First-principles data

Within AM05, Be₃ZnO₃S in Pm, no. 6 (remark: doubtful) is found to have a softest optical mode frequency at q = 0 (negative if unstable) of 88.00 1/cm.
Within PBE, Ni₃Pd in P-6m2, no. 187 is found to have an atomic volume of 12.2 Å³/atom.
Within LDA, BaCaPb₂O₆ in P4/mmm, no. 123 (remark: doubtful) is found to have an average DOS within approximately ±0.2 eV of the Fermi level of 0.069 states/eV per atom.
Within SevenNet-l3i5 (machine-learned potential), Hf2Ta3WC6 in C2 (+1% uniaxial strain along [100]) is found to have an elastic strain energy of 1.181 meV atom⁻¹ and a longitudinal stress in uniaxial tension (+) or compression (−) of 3.291 GPa.
SnPb3Te4 in Pm-3m was studied in r²SCAN, where its GH equals 26.94 GPa, its polycrystalline Young's modulus (Hill) equals 66.89 GPa, its elastic constant C11 equals 117.2 GPa, its elastic constant C12 equals 6.05 GPa and its elastic constant C44 equals 15.82 GPa.
Mg₂Pb in Fm-3m, no. 225 (with the lattice vectors of Mg₂Sn) was studied in PBE (remark: doubtful), where its average DOS within approximately ±0.2 eV of the Fermi level equals 0.112 states/eV per atom.
Within optB86b-vdW, LiNbS₃ in R3c, no. 161 is found to have a calculated energy gap of 0.87 eV.
Within PBEsol, Sn₄ZnTe₅ in I4/mmm, no. 139 is found to have a heat of formation of -0.23 eV atom⁻¹.
MgSiO3 in Cm (at 10 GPa) was studied in r²SCAN, where its atomic volume equals 9.1 Å³/atom. In the lab, MgSiO3 (Pbca) at ambient pressure shows a volume of 10.42 Å³/atom (diffraction).
ordered CdSe₀.₅Te₀.₅ in R3m, no. 160 was studied in Stillinger-Weber (force field), where its atomic volume equals 30.7 Å³/atom.
AlCu in P4/mmm, no. 123 ((110) plane strained biaxially by -2%) was studied in r²SCAN, where its atomic volume equals 12.6 Å³/atom. In experiments on unstrained AlCu (C2/m), the volume is 14.03 Å³/atom (diffraction).
SnMgO₂ in P4mm, no. 99 was studied in optB88-vdW, where its heat of formation equals -1.95 eV atom⁻¹.
Within SevenNet-0 (machine-learned potential), HfVO₄ in Pc, no. 7 (remark: without LO-TO splitting) is found to have a maximum zone-center phonon frequency (no LO-TO splitting) of 687 1/cm.
Within r²SCAN, Ta₃VW₂N₆ in Pmm2, no. 25 (+3% equibiaxial strain in (001), other strain components zero) is found to have an average nearest-neighbor distance ⟨dNN⟩ of 2.207 angstrom, a smallest first-neighbour distance of nitrogen of 2.200 angstrom and a maximum distance from N to its first-shell neighbors of 2.273 angstrom.
InAlZnO₄ in R3m, no. 160 ((0001) plane strained biaxially by +2%) was studied in PBE, where its electron effective mass m* equals 0.24 m₀.
Within LDA, TlInS₂-III in P6₃/mmc, no. 194 is found to have a GH of 27.43 GPa, a polycrystalline Young's modulus (Hill) of 71.34 GPa, an elastic constant C11 of 96.84 GPa, an elastic constant C12 of 43.34 GPa, an elastic constant C13 of 40.64 GPa and an elastic constant C33 of 92.88 GPa.